compound, symmetry, system, method, remark, result, measured
tetragonal NaPrO₂, I4₁/amd, -, HSE06, 4f levels left out, "calculated smallest direct band-gap energy E_g,dir 4.80 eV", -
rhombohedral CdZnSeS, R3m, -, HSE06+D3, -, "calculated smallest direct band-gap energy E_g,dir 2.29 eV; calculated E_gap with SO coupling 2.20 eV; density 5.15 g cm⁻³; energy relative to competing phases 34 meV atom⁻¹", "Cd0.5Zn0.5S0.5Se0.5 (wurtzite, P63mc): band gap 2.45 eV (film, 300 K, optical transmission), band gap 2.43 eV (film, 300 K, optical transmission)"
triclinic PdPS (palladium phosphide sulfide), P1, NSP calculation, HSE06+D3, -, "calculated smallest direct band-gap energy E_g,dir 0.60 eV; density 5.48 g cm⁻³", "PdPS (Pbcn): band gap 1.4 eV (single crystal, 300 to 450 K, thermal gap, twice the activation energy, resistivity vs temperature); PdPS (PdPS type, Pbcn): density 5.23 g/cm³ (298 K, X-ray density)"
zircon-type ZrSiO₄, -, -, HSE06, -, "calculated smallest direct band-gap energy E_g,dir 6.73 eV; calculated E_gap with SO coupling 6.45 eV", "band gap 6.5 eV (body-centred tetragonal, approximate)"
tetragonal Ag₂InGaTe₄, I4̄, -, HSE06+D3, -, "calculated smallest direct band-gap energy E_g,dir 1.27 eV; density 6.15 g cm⁻³; energy relative to competing phases 2 meV atom⁻¹", "AgGa0.5In0.5Te2 (alloy, I-42d): band gap 1.16 eV (film, 295 K, optical absorption edge)"
rhombohedral Ca₂Sn₃O₈, R3̄m, -, HSE06, -, "calculated smallest direct band-gap energy E_g,dir 4.35 eV; density 5.19 g cm⁻³; energy relative to competing phases 9 meV atom⁻¹", -
rhombohedral Lu₃AlO₆, R3̄, -, HSE06, -, "calculated smallest direct band-gap energy E_g,dir 6.26 eV; density 8.65 g cm⁻³; energy relative to competing phases 34 meV atom⁻¹", -
monoclinic Al₂Si₂O₅(OH)₄, Cc, -, HSE06, -, "calculated smallest direct band-gap energy E_g,dir 7.24 eV", -
GaBF4, I-42m, -, HSE06, -, "calculated smallest direct band-gap energy E_g,dir 6.23 eV; calculated E_gap with SO coupling 6.05 eV", -
monoclinic Ca₅VO₆, C2/m, -, HSE06, -, "calculated smallest direct band-gap energy E_g,dir 3.16 eV", -
orthorhombic HfZr₂N₄, Pnma, -, HSE06, -, "calculated smallest direct band-gap energy E_g,dir 0.57 eV; calculated E_gap with SO coupling 0.57 eV", -
orthorhombic CdZn₃O₄, Pmn2₁, -, HSE06, -, "calculated smallest direct band-gap energy E_g,dir 1.99 eV", "CdZn3O4 (alloy, P63mc): band gap 2.46 eV (film, near-band-edge luminescence)"
Mg2CdZnS4, I-42m, -, HSE06, -, "calculated smallest direct band-gap energy E_g,dir 3.50 eV", -
In2TeS4, I4/m, -, HSE06, -, "calculated smallest direct band-gap energy E_g,dir 2.71 eV; calculated E_gap with SO coupling 2.42 eV", -
Li2CdGeS4, Pmn21, -, r2SCAN, -, "calculated smallest direct band-gap energy E_g,dir 2.81 eV", optical gap 3.1 eV (diffuse-reflectance spectroscopy)
trigonal Y₂CI₂, P3̄m1, -, HSE06, -, "calculated smallest direct band-gap energy E_g,dir 1.60 eV", -